First-principles data

Q: What does HSE06@PBE give for HfZrSi2O8 [I-4m2] (at 12 GPa)?
A: The calculated band gap is 7.23 eV.

Q: What does HSE06+SOC give for MgZnSe2 [P3m1] (-0.5% uniaxial strain along [1-100])?
A: The calculated band gap is 2.49 eV.

Task: estimate the hybrid DFT (HSE06) result for SnSi11 [R3] (+4.5% biaxial strain in the (0001) plane, other dimensions held).
Answer: calculated direct gap Eg,dir 0.830 eV

Q: What does DFT-PBE give for Co3NiSi8 [Cmmm]?
A: The DOS within ~0.4 eV of EF is 0.282 states/eV per atom.

Task: estimate the DFT-PBEsol result for CdZn3S4 [P3m1] (+2% biaxial strain in the (0001) plane, other dimensions held).
Answer: calculated band gap 1.45 eV
When Cd0.25Zn0.75S (alloy, P63mc) is measured, the band gap is 3.2 eV (film, optical absorption).

Task: estimate the DFT (r2SCAN) result for ScAlO₃ [R3c] (+2% [11̄00] uniaxial strain, lateral dimensions fixed).
Answer: calculated direct gap Eg,dir 5.283 eV

Task: estimate the DFT-PBEsol result for ordered PbHf₀.₅Zr₀.₅O₃ [P4mm] ((100) in-plane biaxial strain of +2%).
Answer: unit-cell edge length c 17.22 Å, D_calc 8.847 g/cm^3, average nearest-neighbour interatomic distance 2.133 Å, d_min(Pb–first shell) 2.532 Å, distance from lead to the furthest atom in its first coordination sphere 2.564 Å and lattice strain Δd/d0 of the (100) planes -1.289 %

Task: estimate the DFT-PBEsol result for Fe₄Co₃Pt [Cmmm].
Answer: DOS within ~0.2 eV of EF 0.884 states/eV per atom, spin polarization near EF -57.64 % and largest on-site spin moment 2.716 μB

Q: What does DFT-PBEsol give for Al₅InN₆ [P3̄m1]?
A: The calculated direct gap Eg,dir is 3.515 eV.

Q: What does DFT (r2SCAN) give for Cs2CdSeSO6 [R-3m] (R-3m order with 100% unlike pairs)?
A: The ΔHf is -1.56 eV per atom.

Task: estimate the DFT-PBE result for trigonal Cs3Sb2Br9 [P-3m1] (+2% uniaxial strain along [1-100], other dimensions held).
Answer: E_strain 0.658 meV/atom and uniaxial stress σ (positive in tension) 0.252 GPa

Q: What does DFT (LDA) give for Zr2NbRu3Si3 [Amm2]?
A: The ΔHf is -0.86 eV per atom.

Q: What does DFT-PBEsol give for Al₂CO [P6̄m2]?
A: The average volume per atom is 10.5 Å3/atom.

Q: What does DFT-PBE give for NaNO₂ [Imm2]?
A: The calculated band gap is 2.44 eV.
Experimentally, NaNO2 (Imm2) has an optical gap of 3.22 eV (77 K, optical absorption onset).

Q: What does PET-MAD-S 1.6 (machine-learned potential) give for a sheet of Hf2TaS2Se4 (+1.5% biaxial strain in its plane)?
A: The E_strain is 4.686 meV/atom and the mean normal membrane stress (tension positive) is 1.259 N/m.

Task: estimate the DFT-PBE result for InCuO [Aem2] (-3% [100] uniaxial strain, lateral dimensions fixed).
Answer: DOS within ~0.4 eV of EF 0.186 states/eV per atom, E_strain 4.164 meV/atom and uniaxial stress σ (positive in tension) -2.194 GPa

Task: estimate the AM05 result for Zn2SSe [P-4m2].
Answer: average volume per atom 20.9 Å3/atom

Task: estimate the DFT-PBE result for TaVSe5 [Pm].
Answer: DOS within ~0.2 eV of EF 0.696 states/eV per atom, spin polarization near EF 39.22 % and largest on-site spin moment 1.048 μB

Q: What does LAK give for Hf2TiCN2 [Imm2]?
A: The DOS within ~0.2 eV of EF is 0.301 states/eV per atom.

Task: estimate the DFT-PBEsol result for LiAlS₂ [P3m1] (remark: doubtful).
Answer: average nearest-neighbour interatomic distance 2.229 Å and mean distance between the aluminum site and the 4 closest atoms 2.316 Å

Task: estimate the DFT-PBE result for ordered W₀.₇₅Mo₀.₂₅O₃ [Pmm2] ((001) in-plane biaxial strain of +0.75%).
Answer: distance from tungsten to the furthest atom in its first coordination sphere 1.924 Å and lattice strain Δd/d0 of the (001) planes -0.782 %

Task: estimate the PET-OMat-S (machine-learned potential) result for Mo₃Cr₃Sn₂ [R32].
Answer: average volume per atom 15.3 Å3/atom

Task: estimate the BLYP result for CdS [P6₃mc] (constrained to the CdSe lattice).
Answer: C33 50.63 GPa, C44 14.81 GPa, Poisson's ratio νH in the Hill approximation 0.210, isotropic aggregate VP 3.476 km s⁻¹, shear sound speed (polycrystalline) 2.107 km s⁻¹ and Debye temperature from elastic constants 219.2 K
Experiment gives unstrained CdS (P63mc) a longitudinal speed of sound of 4.5 km/s (single crystal, 300 K, piezoelectrically active mode). Experiment gives unstrained CdS (hexagonal, P63mc) a C44 of 14.7 GPa (single crystal, 293 K, ultrasonic) and a Poisson's ratio of 0.38 (293 K, polycrystal average from single-crystal data). Experiment gives unstrained CdS (hexagonal, class 6mm, P63mc) a C33 of 93.8 GPa and a transverse speed of sound of 1800 m/s (piezoelectrically stiffened shear mode v4D). Experiment gives unstrained CdS (wurtzite, P63mc) a Debye temperature of 219.32 K (from elastic constants).

Task: estimate the TASK result for GaAlO₃ [R3m] ((112̄0) in-plane biaxial strain of -1.6%).
Answer: calculated direct gap Eg,dir 4.777 eV
In the lab, GaAlO3 (alloy, R-3c) shows a band gap of 6.45 eV (film, XPS energy-loss onset).